{"formula": "ZrO2", "sg": "#85", "xc": "r2SCAN meta-GGA", "heat of formation [eV atom⁻¹]": -3.69, "lab value": "ZrO2 (phase not stated): formation enthalpy -1097.5 kJ/mol, or -3.7916 eV/atom (298 K)"}
{"formula": "ZnZr6Sb2", "sg": "#189", "xc": "r2SCAN meta-GGA", "heat of formation [eV atom⁻¹]": -0.62}
{"formula": "Al2CaSrSi2", "sg": "#164", "xc": "r2SCAN meta-GGA", "heat of formation [eV atom⁻¹]": -0.44}
{"formula": "CsPO2Cl2", "sg": "#62", "xc": "r2SCAN meta-GGA", "heat of formation [eV atom⁻¹]": -1.92}
{"formula": "MgTe6O13", "sg": "#148", "xc": "r2SCAN meta-GGA", "heat of formation [eV atom⁻¹]": -1.28, "lab value": "formation enthalpy -2526 kJ/mol, or -1.309 eV per atom (at 298 K, by acid-solution calorimetry)"}
{"formula": "Hg3Po2Br2", "sg": "I213", "xc": "r²SCAN+rVV10", "heat of formation [eV atom⁻¹]": -0.35}
{"formula": "Bi2OSF2", "sg": "#26", "xc": "r²SCAN+rVV10", "heat of formation [eV atom⁻¹]": -1.67}
{"formula": "LaCoRuP2", "sg": "I-4m2", "xc": "r2SCAN meta-GGA", "heat of formation [eV atom⁻¹]": -1.06}
{"formula": "Fe5Sc2GeB2", "sg": "#127", "xc": "r2SCAN meta-GGA", "heat of formation [eV atom⁻¹]": -0.22}
{"formula": "Pt2Pd3Mn", "sg": "#65", "xc": "r2SCAN meta-GGA", "heat of formation [eV atom⁻¹]": -0.31}
{"formula": "NiLaGe2", "sg": "#65", "xc": "r2SCAN meta-GGA", "heat of formation [eV atom⁻¹]": -0.75}
{"formula": "Fe13Si3", "sg": "#221", "xc": "r2SCAN meta-GGA", "heat of formation [eV atom⁻¹]": -0.15}